When DyCuS2 (R-3m) is calculated with DFT-HSE06 (remark: 4f levels left out), the calculated bandgap is 2.89 eV.
We ran r²SCAN+rVV10 on BaSnI4 (P2/c) and found that its calculated bandgap is 2.75 eV.
We ran vdW-DF-cx on TmPtOS2Cl (#164) (remark: 4f levels left out) and found that its calculated bandgap is 0.69 eV.
We ran DD-r²SCANH with spin-orbit coupling on RbBr2 (#12) and found that its calculated bandgap is 4.33 eV.
We ran HSE06+D3 on Rb2Te (#62) and found that its calculated bandgap is 2.72 eV. As measured, Rb2Te (phase not stated) has a band gap of 3.3 eV.
When Na2CaZrO4 (P1) is calculated with DFT-r2SCAN, the calculated bandgap is 4.03 eV.
When La3Ni2B2N3 (#139) is calculated with DFT-r2SCAN, the calculated bandgap is 0.00 eV. Measurements on it find a band gap of 0 eV (a metal, no gap).
We ran DFT-PBEsol on NaPbF3 (#161) and found that its calculated bandgap is 4.26 eV.
We ran DFT-PBE on ScBeSi (#187) and found that its calculated bandgap is 0.00 eV.
When GaSnO(BO3) (#26) is calculated with DFT-HSE06, the calculated bandgap is 3.75 eV.
When TaO(AsO4) (#14) is calculated with evGW0, the calculated bandgap is 6.38 eV.
We ran DFT-HSE06 on NaBeH3 (Immm) and found that its calculated bandgap is 4.54 eV.